DFT results

With DFT (LDA), we obtain for Ta₂Pd₃ (space group Fmmm) a theoretical band gap of 0.00 eV.
With DFT (LDA), we obtain for alpha-AgGaO2 (space group R-3m) (+4.5% shear strain between [11-20] and [0001]) a theoretical band gap of 0.63 eV. Measurements on unstrained AgGaO2 (3-layer polytype, R-3m) find a band gap of 2.5 eV (powder, diffuse reflectance).
With MACE-MPA-0 (machine-learned potential), we obtain for Ta₂Nb₃Ge (space group R-3m) a Hill-averaged shear modulus GH of 74.36 GPa, an E_VRH of 199.2 GPa, a single-crystal elastic constant C11 of 292.9 GPa, a single-crystal elastic constant C12 of 175.1 GPa, a single-crystal elastic constant C13 of 143.2 GPa and a single-crystal elastic constant C33 of 350.3 GPa.
Calculations on YB2C2 (space group P4/mbm) with DFT (r2SCAN) yield an atomic volume of 10.2 Å³ per atom.
With DFT (r2SCAN), we obtain for Pb₅SnS₄Se₂ (space group P-3m1) ((11-20) biaxial strain, ε∥ = +2.4%, ε⊥ = 0) a strain energy of 12.02 meV atom⁻¹ and an average in-plane stress (σxx + σyy)/2 (tensile > 0) of 2.788 GPa.
Calculations on CdAl2SeTe3 (space group P1) with DFT (r2SCAN) yield an elastic Debye temperature θD of 205.0 K.
With HSEsol, we obtain for MoIr (space group P4/mmm) (on the lattice of VIr) a theoretical band gap of 0.00 eV. Measurements on unstrained MoIr (Pmma) find a band gap of 0 eV (a metal, no gap).
With HSE06+D3, we obtain for Cu₂SnBr₆ (space group R-3) (at 2 GPa) a volume strain εV of -11.00 %.
With PET-OMat-S (machine-learned potential), we obtain for NbAgAu₃ (space group Cm) a Hill-averaged shear modulus GH of 31.39 GPa, an E_VRH of 87.45 GPa, a maximum zone-centre phonon frequency ω_max of the modelled cell of 163.9 cm-1, a ΔH_mix relative to NbAu₄ (I4/m) and NbAg₄ (I4/m) of -31.97 meV atom⁻¹, a Poisson's ratio from the Hill-averaged bulk and shear moduli of 0.393 and an isotropic aggregate VP of 3.469 km s⁻¹.
With DFT (r2SCAN), we obtain for KCd₂InTe₃Se (space group Cm) a reciprocal of the direction-averaged inverse hole effective mass of 0.359 m_e and a maximum zone-centre phonon frequency ω_max of the modelled cell of 195.6 cm-1.
With DFT (r2SCAN), we obtain for MgCdHgTe₃ (space group P-4m2) (remark: without LO-TO splitting) a highest optical phonon frequency at Γ of 275 cm-1.
With r2SCAN+D3(BJ)-ATM, we obtain for Sr₂RuH₆ (space group Fm-3m) ((001) biaxial strain, ε∥ = +3%, ε⊥ = 0) a min. optical phonon freq. at Γ (imag. as negative) of 124.1 cm-1, an average ε∞ of 3.935, a long-wavelength index of refraction (isotropic average) of 1.984 and an optical anisotropy Δn (ne − no) of -0.008.